Simulation summary

ordered Fe₅Sn₀.₅Ge₀.₅ (C2/m, No. 12) by DFT-r2SCAN → crystallographic density Dx 8.241 g cm⁻³, average nearest-neighbor distance ⟨dNN⟩ 2.476 Å, unit-cell edge length a 8.314 Å, length of lattice vector b 8.379 Å, lattice parameter c 4.805 Å, angle β between the conventional lattice vectors a and c 115.5 deg
TaVSi₆C₈ (Pm, No. 6) by DFT-r2SCAN → optical reflectivity at a wavelength of 589 nm 29.11 %, n(589 nm) 3.289, optical extinction coefficient at a wavelength of 589 nm 0.401, n(193 nm) 2.886, optical extinction coefficient at a wavelength of 193 nm 1.388
ZrS₂ (Pmmn, No. 59) by DFT-HSE06 → calculated band gap 1.00 eV; vs experimental value: ZrS2 (P-3m1): band gap = 1.82 eV
CdSe (P6₃/mmc, No. 194) by DFT-PBEsol → cell volume per atom 22.5 Å^3/atom; vs experimental value: CdSe (P63mc): volume = 28.05 Å³/atom (diffraction)
IrRu₇ (Fm3̄m, No. 225) by SevenNet-0 (machine-learned potential) (remark: without LO-TO splitting) → highest-frequency Γ mode without LO–TO splitting 165 cm⁻¹
La₂Rh₄FeSb₃ (P4̄m2, No. 115), on the lattice of La2Rh4FeAs3 by DFT-HSE06 → near-Fermi-level density of states (DOS, window half-width ≈ 0.2 eV) 0.357 states/eV per atom, DOS spin polarization near EF -31.46 %, largest local spin magnetic moment μ_spin 3.283 Bohr magnetons
MgZrSe₂ (P6₃/mmc, No. 194) by r²SCANh → cell volume per atom 20.1 Å^3/atom
BaCu₃InS₄ (Ama2, No. 40) by PET-OMat-S (machine-learned potential) → incompressibility 54 GPa
CaZnSiGeN₄ (I4̄, No. 82) by DFT-HSE06 → calculated band gap 3.63 eV
La₂YBiO₄Te₂ (Amm2, No. 38) by DFT-PBEsol → G_VRH 35.44 GPa, Young's modulus (Voigt–Reuss–Hill average) 92.02 GPa, Poisson's ratio from the Hill-averaged bulk and shear moduli 0.298, polycrystalline longitudinal elastic wave velocity vl 4.114 km s⁻¹, vt (polycrystal) 2.205 km s⁻¹
Y₆Sc₂CN (P4/mmm, No. 123) by OFR2 → cell volume per atom 23.9 Å^3/atom
Co₆LiZnGa₄ (I4/mmm, No. 139) by PBEsol+DMFT → largest paramagnetic-state d-shell local moment at long times 0.218 Bohr magnetons, largest instantaneous d-shell moment m_inst 1.379 Bohr magnetons, quasiparticle mass renormalisation 1.542
MgTaCo2 (Fm-3m) by AM05 (remark: doubtful: it includes the strain energy of another functional's geometry) → heat of formation -0.07 eV/atom
Y₃Mg₄Al₂ (C2/m, No. 12), on the lattice of Y3In4Al2 by DFT-HSE06 → near-Fermi-level density of states (DOS, window half-width ≈ 0.2 eV) 0.564 states/eV per atom
TiMoCu₄Ag₂ (P4̄m2, No. 115) by DFT-PBEsol → cell volume per atom 14.2 Å^3/atom
IrPbTe4 (P2/m) by r²SCAN+rVV10 → incompressibility 58 GPa
Ga₅SiTe₄ (I4/m, No. 87) by vdW-DF3-opt1 → near-Fermi-level density of states (DOS, window half-width ≈ 0.2 eV) 0.297 states/eV per atom
Pd₃Sb₄ (C2/m, No. 12), at 7.5 GPa by DFT (LDA) → near-Fermi-level density of states (DOS, window half-width ≈ 0.2 eV) 0.410 states/eV per atom
LaAg₂AlPb (I4mm, No. 107), I4mm order with 100% unlike pairs by N12 → near-Fermi-level density of states (DOS, window half-width ≈ 0.4 eV) 0.487 states/eV per atom
CoPd₂ (Cmcm, No. 63) by HSE03 → magnetization M 0.95 Bohr magnetons per atom
LaPd4Ag (F-43m) by DFT-r2SCAN → crystallographic density Dx 10.12 g cm⁻³, average nearest-neighbor distance ⟨dNN⟩ 2.838 Å, unit-cell edge length a 7.613 Å, average Pd-site bond length (6 nearest neighbors) 2.692 Å
In3Ga4AlP8 (Pm) by HSE06@PBE → calculated smallest valence-to-conduction band gap at the same k-point 1.796 eV
ordered PtSe₁.₂Te₀.₈ (P3̄m1, No. 164) by r²SCAN+rVV10 → single-crystal elastic constant C33 31.80 GPa, single-crystal elastic constant C44 30.73 GPa, Poisson's ratio from the Hill-averaged bulk and shear moduli 0.243
Y3As4 (I-43d) by PET-OMat-S (machine-learned potential) → cell volume per atom 22.9 Å^3/atom
FePt₂Ag (P4/mmm, No. 123) by SevenNet-0 (machine-learned potential) → lowest zone-centre optic mode frequency (negative when imaginary) 69.21 cm⁻¹
TaAs (P6̄2m, No. 189) by AM05 → cell volume per atom 19.5 Å^3/atom
YAl₂GaN₄ (Cmmm, No. 65), on the lattice of ScAl2GaN4 by mTASK → electron band mass 0.41 m₀
Co₃PtNi₂ (P2/m, No. 10), +2.25% uniaxial strain along [010] by DFT-PBEsol → unit-cell edge length a 4.340 Å, length of lattice vector b 2.601 Å, lattice parameter c 6.098 Å, crystallographic density Dx 11.80 g cm⁻³, average nearest-neighbor distance ⟨dNN⟩ 2.446 Å, shortest Co nearest-neighbour distance 2.398 Å
Ga2In4AsSb5 (Pmm2) by DFT-r2SCAN → crystallographic density Dx 5.564 g cm⁻³, average nearest-neighbor distance ⟨dNN⟩ 2.681 Å, unit-cell edge length a 4.484 Å, length of lattice vector b 13.48 Å, lattice parameter c 6.332 Å, average In-site bond length (4 nearest neighbors) 2.803 Å
CaAuSb (P6₃mc, No. 186) by DFT-r2SCAN → heat of formation -0.93 eV/atom
FeZnSn₂O₆ (R3, No. 146) by AM05 → near-Fermi-level density of states (DOS, window half-width ≈ 0.2 eV) 0.615 states/eV per atom, DOS spin polarization near EF -96.58 %, largest local spin magnetic moment μ_spin 3.676 Bohr magnetons
Pb₃O₄ (Pbam, No. 55) by DFT-r2SCAN → electron band mass 0.55 m₀